Calculated properties

crystal & symmetry & case & functional & volume [Å³ per atom] & experiment \\
\hline
TaWMoRu & F-43m & - & r2SCAN & 15.7 & - \\
CaAl2Si2-type BaMg$_2$As$_2$ & P-3m1 & - & PET-MAD-S 1.6 (machine-learned potential) & 27.1 & - \\
zinc-blende boron nitride & - & -1.5% uniaxial strain along [110] & PET-OMat-S (machine-learned potential) & 5.9 & unstrained BN (F-43m): volume = 5.91 Å³/atom (diffraction) \\
zinc-blende Sn$_{0.5}$Ge$_{0.5}$ & - & - & PBEsol & 28.5 & - \\
Ba & Im-3m & +2.4% uniaxial strain along [111] & optB86b-vdW & 59.6 & unstrained Ba (Im-3m): volume = 63.44 Å³/atom (300 K, diffraction) \\
rutile GeO2 & P42/mnm & - & PBE & 9.8 & volume = 9.26 Å³/atom (diffraction) \\
NaNCO & R3m & - & r2SCAN & 13.8 & volume = 13.93 Å³/atom (diffraction) \\
rock-salt scandium monoselenide & Fm-3m & - & PBE+SOC & 20.8 & volume = 20.09 Å³/atom (diffraction) \\
ordered Ge$_{0.5}$Si$_{0.5}$C & P-6m2 & -3% uniaxial strain along [1-100] & PBE+D3 & 15.3 & - \\
D022 tantalum trialuminide & - & -1.2% biaxial strain in the (110) plane & PBEsol & 15.3 & unstrained TaAl3 (I4/mmm): volume = 15.75 Å³/atom (293 K, diffraction) \\
TiGa$_3$ & P4/mmm & - & PBEsol & 16.4 & TiGa3 (I4/mmm): volume = 15.75 Å³/atom (diffraction) \\
Sr$_3$Ga$_3$SiGe$_2$H$_3$ & R3 & - & PBEsol & 18.4 & - \\
B2 ScCu & Pm-3m & - & PBE & 17.4 & volume = 17.26 Å³/atom (diffraction) \\
YB$_2$C$_2$ & P4/mbm & - & PBEsol & 10.0 & - \\
NiRu & P4/mmm & - & PBEsol & 11.9 & - \\
delta′-niobium nitride & - & at 12 GPa & PBEsol & 10.1 & NbN (P63/mmc) at ambient pressure: volume = 10.55 Å³/atom (diffraction) \\
wurtzite AlSb & P63mc & - & TPSS & 29.9 & AlSb (F-43m): volume = 28.86 Å³/atom (diffraction) \\
zinc germanium nitride (ZnGeN$_2$) & R-3m & -0.5% biaxial strain in the (0001) plane & PBEsol & 9.4 & unstrained ZnGeN2 (Pna21): volume = 11.40 Å³/atom (diffraction) \\
strontium monosilicide (SrSi) & Cmcm & - & PBEsol & 26.7 & volume = 27.64 Å³/atom (diffraction) \\
fluorite-type titanium hydride & - & - & r2SCAN & 7.1 & volume = 7.42 Å³/atom (diffraction) \\
calcium carbide-I & I4/mmm & +0.5% uniaxial strain along [110] & r2SCAN & 16.1 & unstrained CaC2 (P-1): volume = 16.32 Å³/atom (diffraction) \\
cadmium selenide (CdSe) & P6$_3$/mmc & - & PBE+D3 & 23.1 & CdSe (P63mc): volume = 28.05 Å³/atom (diffraction) \\
TiSiC$_2$ & P3m1 & -2% uniaxial strain along [0001] & LDA & 11.1 & - \\
TaMo & P4/nmm & 2 + 2 superlattice & PBEsol & 16.4 & - \\